Computed values

- Cs3Nb2AsSe11 (Cc): AM05 volume 33.0 A^3/atom [experimental value: volume 31.08 Å³/atom (diffraction)]
- diamond-cubic Ge (Fd-3m): HSE06+D3 volume 22.2 A^3/atom [experimental value: volume 22.64 Å³/atom (298 K, diffraction)]
- CaB4O7 (P21/c): r²SCAN+D4 volume 9.8 A^3/atom
- Tl4CdI6 (P4/mnc): OFR2 volume 36.1 A^3/atom [experimental value: volume 37.16 Å³/atom (293 K, diffraction)]
- PrB6 (Pm-3m): rev-vdW-DF2 volume 10.1 A^3/atom [experimental value: volume 10.00 Å³/atom (diffraction)]
- zinc blende ZnS (F-43m): r²SCAN volume 19.6 A^3/atom [experimental value: volume 20.51 Å³/atom (diffraction)]
- TlSe-type TlInSe2: r²SCAN+D3 volume 28.0 A^3/atom [experimental value: volume 27.77 Å³/atom (diffraction)]
- RhSi (P21/c): OFR2 volume 13.2 A^3/atom [experimental value: volume 13.04 Å³/atom (diffraction)]
- α-quartz GeO2: PBE0 volume 14.1 A^3/atom [experimental value: volume 13.53 Å³/atom (diffraction)]
- cotunnite-type SnCl2 (Pnma): LAK volume 28.4 A^3/atom [experimental value: volume 26.49 Å³/atom (diffraction)]
- HgCr2S4 (Fd-3m): r²SCANh volume 19.4 A^3/atom
- η-AuSn4 (Ccce): BLYP volume 28.9 A^3/atom [experimental value: AuSn4 (Aea2): volume 24.84 Å³/atom (diffraction)]
- pyrochlore Sn2Ta2O7: RPBE volume 14.3 A^3/atom [experimental value: volume 13.08 Å³/atom (diffraction)]
- antifluorite Mg2Ge: BEEF-vdW volume 22.2 A^3/atom
- ottemannite Sn2S3 (Pnma): r²SCANh volume 24.9 A^3/atom [experimental value: volume 23.34 Å³/atom (diffraction)]
- Ti2AlN (P63/mmc): r²SCAN, at 300 K with vibrations volume 13.2 A^3/atom
- A15 Mo3Si (Pm-3n): DFT-LDA volume 14.1 A^3/atom [experimental value: volume 14.58 Å³/atom (diffraction)]
- Sc5Si3 (P63/mcm): AM05 volume 19.1 A^3/atom
- BaY2ZnO5 (Pnma): r²SCAN+rVV10 volume 13.7 A^3/atom [experimental value: volume 13.81 Å³/atom (diffraction)]
- La4FeSb2S10 (Pbcm): RPBE volume 23.5 A^3/atom [experimental value: volume 22.43 Å³/atom (293 K, diffraction)]
- η-TiNi3 (P63/mmc): rev-vdW-DF2 volume 11.5 A^3/atom [experimental value: volume 11.67 Å³/atom (diffraction)]
- monoclinic CsH2PO4 (P2_1/m): revTPSS volume 15.2 A^3/atom [experimental value: volume 14.67 Å³/atom (diffraction)]
- 1:2 ordered perovskite Ba3MgNb2O9: GGA-PBE volume 14.0 A^3/atom [experimental value: volume 13.65 Å³/atom (diffraction)]
- cubic V3Si: HSE06+D3 volume 12.0 A^3/atom [experimental value: volume 13.24 Å³/atom (diffraction)]